Computed values

When FeIr (R-3m) is calculated with r2SCAN, the net spin moment is 0.0 Bohr magnetons per atom.
When Al3P2As (Cm) is calculated with r2SCAN+rVV10 (remark: doubtful: it includes the strain energy of another functional's geometry), the ΔEf is -0.7 eV atom⁻¹.
We ran vdW-DF-cx on MnPtTe2 (Pmma) (+1% uniaxial strain along [100]) and found that its density of states N(E) averaged over approximately EF ± 0.2 eV is 0.666 states/eV per atom, its near-EF spin polarization is -17.00 % and its maximum spin magnetic moment on a single atom is 3.219 μB.
When chalcopyrite AgGaS2 (+3% biaxial strain in the (001) plane) is calculated with PBE+D3, the strain energy is 6.385 meV atom⁻¹ and the direction-averaged in-plane stress σip (positive for tension) is 1.584 GPa.
We ran PBE on Ta5N6 (P63/mcm) and found that its density ρ is 13.33 g/cm3, its mean distance to the closest neighbouring atom is 2.156 Å, its a is 5.217 Å, its c-axis length is 10.45 Å and its average distance from the Ta site to its 6 nearest neighbors is 2.174 Å. Experiment gives it a = 5.176, c = 10.353 Å (diffraction).
When Al4PAs2Sb (Pmm2) is calculated with r2SCAN+rVV10 (remark: doubtful: it includes the strain energy of another functional's geometry), the ΔEf is -0.5 eV atom⁻¹.
We ran RPBE on Fe3Ni (Pm-3m) (on the lattice of Fe3Pt) (remark: doubtful) and found that its Fermi-surface average of vF is 2.497 10⁵ m/s.
We ran PBE+U on FeCo2MoO6 (R3) and found that its maximum spin magnetic moment on a single atom is 4.250 μB.
When TiSi3O8 (C2/m) (+2.25% biaxial strain in the (010) plane) is calculated with SevenNet-0+D3(BJ) (machine-learned potential), the volume per atom is 9 A^3/atom.
We ran PBE on HgAgO (F-43m) and found that its elastic tensor component C44 is 3.57 GPa, its Poisson's ratio νH in the Hill approximation is 0.445, its polycrystalline longitudinal sound velocity is 2.996 km s⁻¹, its polycrystalline transverse sound velocity is 0.944 km s⁻¹ and its Debye temperature from elastic constants is 123.9 K.
We ran PBEsol on CaCd2P2 (P-3m1) (at 3 GPa) (remark: without LO-TO splitting) and found that its highest optical phonon frequency at Γ is 270 cm-1.
We ran PBEsol on Na2CoCrO4 (P-3m1) and found that its maximum spin magnetic moment on a single atom is 2.830 μB.
When CdZnF4 (Cmmm) (at 3 GPa) is calculated with PET-MAD-S 1.6+D3(BJ) (machine-learned potential), the volume per atom is 13 A^3/atom.
When Mo3CrCN3 (Pm) (at 6 GPa) is calculated with PBE, the volume per atom is 10 A^3/atom.
We ran LDA on AuGaSe2 (P-3m1) (remark: doubtful: it includes the strain energy of another functional's geometry) and found that its ΔEf is -0.1 eV atom⁻¹.
We ran PBEsol on ZrTiO4 (Pc) (+1.5% uniaxial strain along [100]) and found that its a is 5.025 Å, its length of lattice vector b is 4.927 Å, its c-axis length is 5.326 Å, its density ρ is 5.151 g/cm3, its mean distance to the closest neighbouring atom is 1.917 Å and its shortest Ti–neighbor distance in the first coordination shell is 1.839 Å. Measurements on unstrained ZrTiO4 (orthorhombic, Pbcn) find a density of 5.06 g/cm³.
We ran PBE0 on Pb3SnS4 (P4/mmm) (+2.4% biaxial strain in the (110) plane) and found that its theoretical minimum direct band gap is 0.995 eV.
When In2GaAl3N6 (Cm) is calculated with PET-OMat-S (machine-learned potential), the lowest zone-center optical phonon frequency (negative if imaginary) is 90.73 cm-1.
We ran PBE on Cu2SeSO8 (Amm2) (-1% biaxial strain in the (001) plane) and found that its maximum spin magnetic moment on a single atom is 0.788 μB.
When Au2AgGa (P-6m2) is calculated with SevenNet-l3i5 (machine-learned potential) (remark: doubtful: it relaxed to a cell whose proportions differ from the given one's by over 8%), the Voigt–Reuss–Hill shear modulus is 11.54 GPa, the polycrystalline Young's modulus (Hill) is 33.28 GPa, the elastic tensor component C11 is 94.00 GPa, the elastic tensor component C12 is 84.49 GPa, the elastic tensor component C13 is 102.8 GPa and the elastic tensor component C33 is 173.7 GPa.
When MnPtS2 (C2/m) is calculated with PBE, the density ρ is 7.170 g/cm3, the mean distance to the closest neighbouring atom is 2.394 Å, the a is 7.450 Å, the length of lattice vector b is 3.584 Å, the c-axis length is 5.937 Å and the cell angle beta (conventional cell) is 113.4 degrees.
When BiSb3Pb4O14 (R-3m) (on the lattice of BiSb3Sn4O14) is calculated with HSE06@PBE, the theoretical minimum direct band gap is 2.262 eV.
When a sheet of Bi2BrICl4 (+1.5% biaxial strain in its plane) is calculated with PBE (remark: doubtful), the valence band maximum below the vacuum level is 7.3 eV.
We ran r2SCAN on MgHg3Se4 (Pm) and found that its ΔEf is -0.5 eV atom⁻¹.
We ran PBE+U on Cs2EuAs5 (Cmc21) and found that its volume per atom is 34 A^3/atom.
We ran PET-OMat-S (machine-learned potential) on YMn2Al3 (P6/mmm) and found that its bulk modulus B is 99 GPa.
When a 2D form of GeS (+2.4% biaxial strain in its plane) is calculated with WC, the electron affinity χ is 3.5 eV.
When K2Pb2Se5 (C2/c) (on the lattice of K2Sn2Se5) is calculated with LDA, the density of states N(E) averaged over approximately EF ± 0.4 eV is 0.297 states/eV per atom.
We ran PBE on a 2D form of Bi2Te3 and found that its mean distance to the closest neighbouring atom is 3.119 Å, its thickness between the outermost atoms is 7.569 Å, its a is 4.419 Å and its Te-site bond distance averaged over the first neighbor shell is 3.179 Å.
When PbFCl-type BaFCl (+0.5% uniaxial strain along [110]) is calculated with PBE, the electron band mass is 0.57 m₀.
When Ga2AlSb3 (P63mc) is calculated with PBE+D4, the ΔEf is -0.1 eV atom⁻¹.
We ran revPBE+D3(BJ) on InAlO3 (R32) (remark: without LO-TO splitting) and found that its highest optical phonon frequency at Γ is 679 cm-1.